Calculated properties

1. Nb [No. 229], at p = 6 GPa: DFT (PBE) mean atomic volume 17.6 Å³ per atom [experiment: Nb (Im-3m) at ambient pressure: volume = 18.07 Å³/atom (diffraction)]
2. tetrataenite (FeNi), uniaxial strain ε = -3% along [110]: DFT (PBE) mean atomic volume 11.3 Å³ per atom [experiment: unstrained FeNi (P4/mmm): volume = 11.49 Å³/atom (diffraction)]
3. RuAl₂ [No. 139], uniaxial strain ε = -1% along [100]: DFT (PBE) mean atomic volume 14.0 Å³ per atom
4. SnO₂ [No. 20]: DFT (PBE) mean atomic volume 23.5 Å³ per atom [experiment: SnO2 (P42/mnm): volume = 11.91 Å³/atom (diffraction)]
5. CaTaSbO6 [F-43m]: DFT (PBE) mean atomic volume 13.8 Å³ per atom
6. BaYAu₂O₅ [No. 123]: MACE-MPA-0 (machine-learned potential) mean atomic volume 15.4 Å³ per atom
7. Si3C [R3m], -2% uniaxial strain along [0001]: Tersoff (force field) mean atomic volume 14.4 Å³ per atom
8. HfSn₃S₇Se [No. 6], uniaxial strain ε = +1% along [100]: PBE+D3(BJ) mean atomic volume 22.9 Å³ per atom
9. Na₂TaNbO₆ [No. 25], at p = 3 GPa: LAK mean atomic volume 12.6 Å³ per atom
10. YScIn₂N₄ [No. 8], biaxially strained by +2% in the (100) plane: DFT-LDA mean atomic volume 12.8 Å³ per atom
11. SrYbMg₄Sb₄ [No. 10]: PBEsol+U mean atomic volume 28.6 Å³ per atom
12. Pb₂HfNbO₆ [No. 107], at p = 5 GPa: r2SCAN meta-GGA mean atomic volume 13.5 Å³ per atom
13. BaMn₄Sb₁₂ [No. 204]: DFT (PBE) mean atomic volume 24.3 Å³ per atom
14. 2H-WSe₂ [No. 194], biaxially strained by +1% in the (0001) plane: GFN1-xTB (tight binding) mean atomic volume 19.2 Å³ per atom [experiment: unstrained WSe2 (P63/mmc): volume = 20.15 Å³/atom (diffraction)]
15. CdHgZnS3 [P3m1]: PET-MAD-S 1.6 (machine-learned potential) mean atomic volume 23.6 Å³ per atom
16. NaMoSO [No. 160]: DFT (PBEsol) mean atomic volume 13.4 Å³ per atom
17. Mn2SSe [C2/m]: PET-OMat-S (machine-learned potential) mean atomic volume 17.6 Å³ per atom
18. WTiSi₂ [No. 26], uniaxial strain ε = +1.5% along [010]: DFT (PBEsol) mean atomic volume 14.2 Å³ per atom
19. AlBP₂ [No. 164]: rVV10 mean atomic volume 14.3 Å³ per atom
20. FeCoMnNi [Pmmm], +2% uniaxial strain along [100]: DFT (PBEsol) mean atomic volume 10.4 Å³ per atom
21. TaRu [No. 166]: r2SCAN meta-GGA mean atomic volume 16.2 Å³ per atom [experiment: TaRu (P4/mmm): volume = 15.96 Å³/atom (diffraction)]
22. wurtzite CuCl [No. 186]: SevenNet-l3i5 (machine-learned potential) mean atomic volume 19.7 Å³ per atom [experiment: volume = 21.25 Å³/atom (diffraction)]
23. TaVO₅ [No. 31]: DFT (PBE) mean atomic volume 13.3 Å³ per atom [experiment: TaVO5 (Pnma): volume = 16.19 Å³/atom (diffraction)]
24. CuPt-ordered In₀.₅Ga₀.₅P [No. 160], biaxially strained by +3% in the (0001) plane: DFT-LDA mean atomic volume 23.3 Å³ per atom
25. hexagonal Gd2O3 [P-3m1]: DFT (PBEsol) mean atomic volume 13.9 Å³ per atom [experiment: Gd2O3 (Ia-3): volume = 15.80 Å³/atom (293 K, diffraction)]
26. ordered In₀.₅Ga₀.₅Te [No. 23], at p = 4 GPa: DFT (PBE) mean atomic volume 27.6 Å³ per atom
27. ordered Hf₀.₅Zr₀.₅S₂ [No. 156]: rev-vdW-DF2 mean atomic volume 22.5 Å³ per atom
28. HfTa [Cm]: PET-MAD-S 1.6 (machine-learned potential) mean atomic volume 20.1 Å³ per atom
29. ZrAl [P4/mmm], -0.8% uniaxial strain along [001]: r2SCAN meta-GGA mean atomic volume 19.2 Å³ per atom
30. Ti₃CN₂ [No. 12], C2/m atomic arrangement: DFT (PBEsol) mean atomic volume 9.5 Å³ per atom
31. CoRu₃Si₈ [No. 47]: DFT (PBEsol) mean atomic volume 14.0 Å³ per atom
32. ordered W₀.₃₇₅Mo₀.₆₂₅N [No. 156], biaxially strained by +3% in the (0001) plane: PET-OMat-S (machine-learned potential) mean atomic volume 10.6 Å³ per atom